{"formula": "HgP2", "sg": "P43212", "xc": "r²SCAN", "electron effective mass for density of states calculations [m_e]": 0.40, "effective DOS Nc (T = 300 K) [per cm³]": 6.3e+18, "splitting between the lowest and second-lowest conduction bands [eV]": 0.00, "hole effective mass mp* [m_e]": 0.61, "DOS effective mass m*_DOS (holes) [m_e]": 1.9, "effective density of states in the valence band at 300 K [per cm³]": 6.6e+19}
{"formula": "tetragonal TaRuO₄", "sg": "I4₁md", "xc": "r²SCAN", "ruthenium site moment [μB]": 0.59}
{"formula": "trigonal Al₄Rh₂Li₃", "sg": "P3̄m1", "xc": "r²SCAN", "PDOS(EF) of rhodium 4d orbitals per eV per atom of Rh": 0.47, "PDOS(EF) of aluminum 3p orbitals per eV per atom of Al": 0.46}
{"formula": "trigonal AlGaNi₄Hf₂", "sg": "P3̄m1", "xc": "r²SCAN", "unscreened Drude plasma frequency ħω_p [eV]": 4.49, "minimum Drude plasma frequency over polarization directions [eV]": 3.46, "position of the lowest plasmon resonance [eV]": 15.59, "solar absorptivity of the opaque material [%]": 48, "luminous transmittance of a 10 nm thick film [%]": 33, "spectral width of the indefinite-permittivity range [eV]": 0.00}
{"formula": "monoclinic SnCu₅", "sg": "C2/m", "xc": "r²SCAN", "lightness (L*)": 82, "color coordinate a*": 2, "colour coordinate b*": 1, "chroma C*": 2}
{"formula": "orthorhombic Ga₂RuY", "sg": "Pnma", "xc": "r²SCAN", "EFG tensor eigenvalue Vzz for Y [×10²¹ V/m²]": -6.56, "asymmetry parameter of the electric field gradient at Y": 0.65, "EFG tensor eigenvalue Vzz for Ru [×10²¹ V/m²]": 5.04, "asymmetry parameter of the electric field gradient at Ru": 0.40, "absolute value of eQV_zz/h at the ruthenium nucleus [MHz]": 56.1, "maximum ruthenium nuclear quadrupole resonance (NQR) frequency [MHz]": 16.3}
{"formula": "monoclinic AmKGeS₄", "sg": "P2₁", "xc": "r²SCAN+rVV10", "normalized first moment of the occupied Ge 4s projected density of states about the VBM [eV]": -10.17, "4p-projected electron count per Ge site in the occupied bands": 2.2, "3p-projected electron count per S site in the occupied bands": 4.6, "normalized first moment of the occupied S 3p projected density of states about the VBM [eV]": -2.33}
{"formula": "orthorhombic In₄PdLa", "sg": "Cmcm", "xc": "r²SCAN", "5d-projected electron count per La site in the occupied bands": 2.2, "lanthanum 5d band centre (filled states only, Fermi level at zero) [eV]": -2.28, "4f-projected electron count per La site in the occupied bands": 0.2, "lanthanum 4f band centre (filled states only, Fermi level at zero) [eV]": -1.28, "4d-projected electron count per Pd site in the occupied bands": 9.3, "palladium 4d band centre (filled states only, Fermi level at zero) [eV]": -3.52}
{"formula": "tetragonal Y₂Sr₃O₆", "sg": "I4/mmm", "xc": "r²SCAN shifted to the HSE06 gap", "threshold energy for direct absorption of 1 per micrometer [eV]": 5.19, "computed E_onset − Eg [eV]": 1.11, "threshold energy for direct absorption of 10 per micrometer [eV]": 5.65, "direct absorption coefficient at 589 nm [per μm]": 0.00, "maximum theoretical PV efficiency for a 0.5-micrometer-thick absorber (direct absorption only) [%]": 0.0}
{"formula": "orthorhombic TiMnFr₂S₄", "sg": "Fddd", "xc": "r²SCAN+rVV10", "effective mass of electrons along the crystallographic a axis [m_e]": 1.2, "electron effective mass me* along the b direction [m_e]": 3.8}
{"formula": "orthorhombic RuFeBa₄O₈", "sg": "Cmmm", "xc": "r²SCAN+U", "single-crystal elastic constant C11 [GPa]": 196, "single-crystal elastic constant C12 [GPa]": 72.1, "single-crystal elastic constant C13 [GPa]": 53.2, "single-crystal elastic constant C22 [GPa]": 182, "single-crystal elastic constant C23 [GPa]": 72.1, "single-crystal elastic constant C33 [GPa]": 196}
{"formula": "Cu5MnBr12", "sg": "C2/m", "xc": "r²SCAN+U+rVV10", "3d-projected electron count per Cu site in the occupied bands": 9.5, "normalized first moment of the occupied Cu 3d projected density of states about the VBM [eV]": -3.60, "3d-projected electron count per Mn site in the occupied bands": 5.2, "normalized first moment of the occupied Mn 3d projected density of states about the VBM [eV]": -3.34, "4p-projected electron count per Br site in the occupied bands": 5.4, "normalized first moment of the occupied Br 4p projected density of states about the VBM [eV]": -2.38}
{"formula": "Tl2Y2TiS6", "sg": "C2/m", "xc": "r²SCAN+rVV10", "valence-band hole effective mass at an angle of 2° to the reciprocal axis c* [m_e]": 0.22, "hole effective mass along the b axis [m_e]": 0.71, "m* of holes at 2° from the a-axis [m_e]": 1.4}
{"formula": "RbPrS2", "sg": "R-3m", "xc": "r²SCAN+rVV10", "shear modulus of elasticity [GPa]": 26.6, "E-modulus [GPa]": 66.5, "lateral contraction ratio ν": 0.25, "crystal density [g/cm3]": 4.08, "bulk modulus [GPa]": 43.8, "universal anisotropy index A^U": 0.60}
{"formula": "rhombohedral NpLi₆RbO₆", "sg": "R3̄m", "xc": "r²SCAN+U", "energy above the convex hull [meV per atom]": 0.0, "crystal density [g/cm3]": 4.93}
{"formula": "SiO2", "sg": "Cmcm", "xc": "r²SCAN", "mean atomic volume [Å^3/atom]": 17.7, "measured": "SiO2 (P3221): volume 12.58 Å³/atom (298 K, diffraction)"}
{"formula": "cubic Be₄OsSi", "sg": "F4̄3m", "xc": "r²SCAN", "λ at the reflectance dip [nm]": 520, "dip reflectance [%]": 41}
{"formula": "cubic AlAuGdLi", "sg": "F4̄3m", "xc": "r²SCAN", "largest spin magnetic moment in an atom-centered sphere [μB]": 7.11}
{"formula": "triclinic C₁₆H₂₀MnN₂O₁₈", "sg": "P1̄", "xc": "HSE", "computed direct band gap [eV]": 2.07}
{"formula": "triclinic C₁₇H₁₅BrO₄", "sg": "P1̄", "xc": "r²SCAN+rVV10", "electron effective mass me* (3° off the b-axis) [m_e]": 6.5, "effective mass of conduction electrons along a direction inclined 3° to the reciprocal lattice vector a* [m_e]": 17}
{"formula": "hexagonal Fe₃Sc₂Si", "sg": "P6₃/mmc", "xc": "r²SCAN", "largest spin magnetic moment in an atom-centered sphere [μB]": 2.37, "energy change from the most favourable altermagnetic order to the most favourable competing order [meV per magnetic atom]": -315}
{"formula": "CaV3O7", "sg": "Pnma", "xc": "HSE", "computed direct band gap [eV]": 3.96}
{"formula": "tetragonal AgNi₂Y₃", "sg": "P4/mmm", "xc": "r²SCAN", "formation enthalpy [eV per atom]": -0.31}
{"formula": "MgFe3(PO4)3", "sg": "P1", "xc": "r²SCAN+U shifted to the HSE06 gap", "computed E_onset − Eg [eV]": 1.41, "threshold energy for direct absorption of 10 per micrometer [eV]": 3.86, "direct absorption coefficient at 589 nm [per μm]": 0.089, "maximum theoretical PV efficiency for a 0.5-micrometer-thick absorber (direct absorption only) [%]": 3.3}
{"formula": "tetragonal ZnTi₄Zr", "sg": "P4/mmm", "xc": "r²SCAN", "absolute value of eQV_zz/h at the zinc nucleus [MHz]": 5.09, "maximum zinc nuclear quadrupole resonance (NQR) frequency [MHz]": 1.53}
{"formula": "La2Pd3AuZn4", "sg": "P-4m2", "xc": "r²SCAN", "optical absorption per unit volume of a small spherical particle in water between 400 and 700 nm [μm²/μm³]": 25, "optical absorption per unit volume of a small spherical particle in water between 700 and 1350 nm [μm²/μm³]": 5.0}
{"formula": "Cr2FeNi9", "sg": "P4/mmm", "xc": "r²SCAN", "unscreened Drude plasma frequency ħω_p [eV]": 3.65, "minimum Drude plasma frequency over polarization directions [eV]": 3.08, "position of the lowest plasmon resonance [eV]": 11.97, "Q_LSP (−ε′/ε″) at 633 nm": 0.21, "solar absorptivity of the opaque material [%]": 33, "luminous transmittance of a 10 nm thick film [%]": 14}
{"formula": "rhombohedral SnIn₆", "sg": "R3̄", "xc": "r²SCAN", "ρλ along the worst axis [×10⁻¹⁶ Ω m²]": 9.83}
{"formula": "orthorhombic Ga₂Ni₈B", "sg": "Immm", "xc": "r²SCAN", "2p-projected electron count per B site in the occupied bands": 2.8, "boron 2p band centre (filled states only, Fermi level at zero) [eV]": -4.50}
{"formula": "cubic RuGdEuH₆", "sg": "F4̄3m", "xc": "r²SCAN", "dNN(Ru–H) [Å]": 1.73, "dNN(Eu–H) [Å]": 2.58, "dNN(Gd–H) [Å]": 2.58}
{"formula": "BaRuZn2Ga", "sg": "P4/mmm", "xc": "r²SCAN", "ρλ along the worst axis [×10⁻¹⁶ Ω m²]": 26.9}
{"formula": "monoclinic Pd₆Ca₂Ge", "sg": "C2/m", "xc": "r²SCAN", "4d-projected electron count per Pd site in the occupied bands": 9.5, "palladium 4d band centre (filled states only, Fermi level at zero) [eV]": -2.84, "4s-projected electron count per Ge site in the occupied bands": 1.5, "germanium 4s band centre (filled states only, Fermi level at zero) [eV]": -9.40, "4p-projected electron count per Ge site in the occupied bands": 2.8, "germanium 4p band centre (filled states only, Fermi level at zero) [eV]": -4.05}